Simulation summary

* K₂Ni₃S₄ in Fddd: HSE06 computed band gap 2.2 eV
* RbB(OH)₄ in I-4: r2SCAN+rVV10 computed band gap 6.0 eV
* LuYBr₃ in C2/m: HSE06 computed band gap 1.1 eV
* Na₂NiCl₄ in Cmmm: r2SCAN+U computed band gap 3.5 eV
* CuBe₂AlSe₄ in I-4: HSE06 computed band gap 3.0 eV
* CdFeO2 in C2/m: r2SCAN+U computed band gap 0.0 eV
* Sr3Fe2O5Cl2 in I4/mmm: r²SCAN computed band gap 1.8 eV; vs measured: optical gap 2.2 eV (from a Tauc plot that assumes a direct gap, at room temperature, by spectroscopic ellipsometry, on a single crystal)
* Sn₃ICl₅ in Amm2: optB86b-vdW computed band gap 2.3 eV
* PdAuSb₄ in Amm2: r²SCAN computed band gap 0.0 eV
* UVN₃ in Pnma: r²SCAN computed band gap 0.0 eV
* K2ThCl6 in P-3: DD-r2SCANH with spin-orbit coupling computed band gap 7.9 eV
* Li₂₃Mn₁₁SbO₃₆ in C2: r2SCAN+U computed band gap 2.6 eV
* CdSeO₄ in Cmcm: HSE06 computed band gap 3.9 eV
* TaI5 in P-1: HSE06 computed band gap 1.7 eV
* Sn₂P₂S₆ in P-1: HSE06 computed band gap 2.7 eV
* Lu₂Pd₄ZnSn in P4/mmm: GGA-PBE computed band gap 0.0 eV
* GdMgCuAu in F-43m: GGA-PBE computed band gap 0.0 eV
* Rb₂AlF₅ in P4/mmm: HSE06 computed band gap 8.3 eV
* Sc₂Hf₅O₁₃ in P1: HSE06 computed band gap 6.1 eV
* LaYTe₃ in Cmcm, start: r²SCAN: GW (G0W0 from r2SCAN) computed band gap 1.1 eV
* Y3BO6 in Cmc21: PBE0 computed band gap 6.9 eV
* KScO₂ in I-42d: HSE06 computed band gap 5.3 eV
* BiBO₃ in Pna2₁: r2SCAN+rVV10 computed band gap 3.7 eV
* Ni₃Fe₂Te₂O₁₂ in R3: r²SCAN computed band gap 1.0 eV